DFT results

HgSO4 (space group C2, monoclinic); r²SCANh; calculated least direct gap: 4.07 eV; density: 5.44 g/cm³; energy above competing phases: 45 meV/atom; vs observed: HgSO4 (orthorhombic, Pmn21): density = 6.47 g/cm³ (298 K)
β-Lu2Si2O7; G₀W₀@r²SCAN; least direct gap by G0W0 from r2SCAN: 7.60 eV; excess of the least direct gap over the band gap by G0W0 from r2SCAN: 0.00 eV; vs observed: optical gap = 7.15 eV (10 K, exciton peak in synchrotron VUV luminescence excitation)
BaFe2PdO5 (space group Pmma, orthorhombic); r²SCAN+U; formation energy: -1.74 eV/atom
Rb2NiMnCl6 (space group P4/mmm, tetragonal), element: Ni; PBEsol+U+V (U and V by linear response); largest moment of an atom by PBEsol+U+V: 4.43 μB
LaNiAm2O6 (space group P2/m); r2SCAN meta-GGA; formation energy: -2.85 eV/atom
CuCoMnF6 (space group C2, monoclinic); r²SCAN+U; calculated least direct gap: 0.77 eV
Cd2P2Se6 (space group R-3); r²SCAN+D4; formation energy: -0.42 eV/atom
SrBeO2 (space group I-42d); DFT (PBE); bulk modulus: 117 GPa
KNaFeO3 (space group Cmcm, orthorhombic); r²SCAN+U; net magnetic moment: 0.00 μB/atom
ordered Rb0.5Na0.5FeO2 (space group Pc, monoclinic); DFT (PBE); net magnetic moment: 0.00 μB/atom
ordered Rb0.5K0.5F2 (space group P4/nbm, tetragonal); PBE0; net magnetic moment: 0.33 μB/atom
ScHfTi2N5 (space group Cm, monoclinic); DFT (PBEsol); calculated least direct gap: 1.02 eV
BaRhTe (space group P63/mmc); DFT (PBE); net magnetic moment: 0.00 μB/atom
IrSi5As3 (space group P1); DFT-LDA; calculated band gap: 1.03 eV
TaOCl2 (space group C2/m, monoclinic); r2SCAN meta-GGA; formation energy: -2.11 eV/atom; vs observed: TaOCl2 (phase not stated): formation enthalpy = -188 kcal/mol
FeSi (space group Pm-3m, cubic); r²SCAN+rVV10; formation energy: -0.30 eV/atom; vs observed: FeSi (P213): formation enthalpy = -80.3 kJ/mol, or -0.416 eV/atom (298 K)
NaLiTe (space group Pnma, orthorhombic); DFT (PBE); density: 3.52 g/cm³; energy above competing phases: -12 meV/atom; cohesive energy: 2.71 eV/atom
MnAsO4 (space group P-1); r²SCAN+U; net magnetic moment: 0.00 μB/atom
NaNiO2 (space group Cc, monoclinic); HSE06 hybrid DFT; band gap by HSE06: 1.58 eV
LiLuO2 (space group R-3m, rhombohedral); r²SCAN+rVV10; volume: 11.3 Å³/atom
zinc-blende ZnS (space group F-43m); HSE06 with spin-orbit coupling; band gap with spin-orbit coupling in HSE06: 3.35 eV; split-off energy of the valence edge in HSE06: 0.077 eV; spin splitting at the valence edge in HSE06: 0.000 meV; spin splitting at the conduction edge in HSE06: 0.000 meV; Rashba coefficient of the conduction edge in HSE06: 0.00 eV Å; valley splitting of the valence edge in HSE06: 0.000 meV; vs observed: band gap = 3.68 eV (zinc blende, direct, bulk)
LaAg2O4 (space group I41/a, tetragonal); r2SCAN meta-GGA; volume: 13.9 Å³/atom
Cu2BeO3 (space group P-4m2, tetragonal); r2SCAN meta-GGA; spin polarisation of a current along its best direction: 0.0 %; largest altermagnetic splitting: 0.00 eV; mean altermagnetic splitting: 0.000 eV; lead of the best altermagnetic order over the best other: -3.1 meV per magnetic atom
Li2BeTeBr2 (space group P63mc, hexagonal); r2SCAN meta-GGA; net magnetic moment: 0.00 μB/atom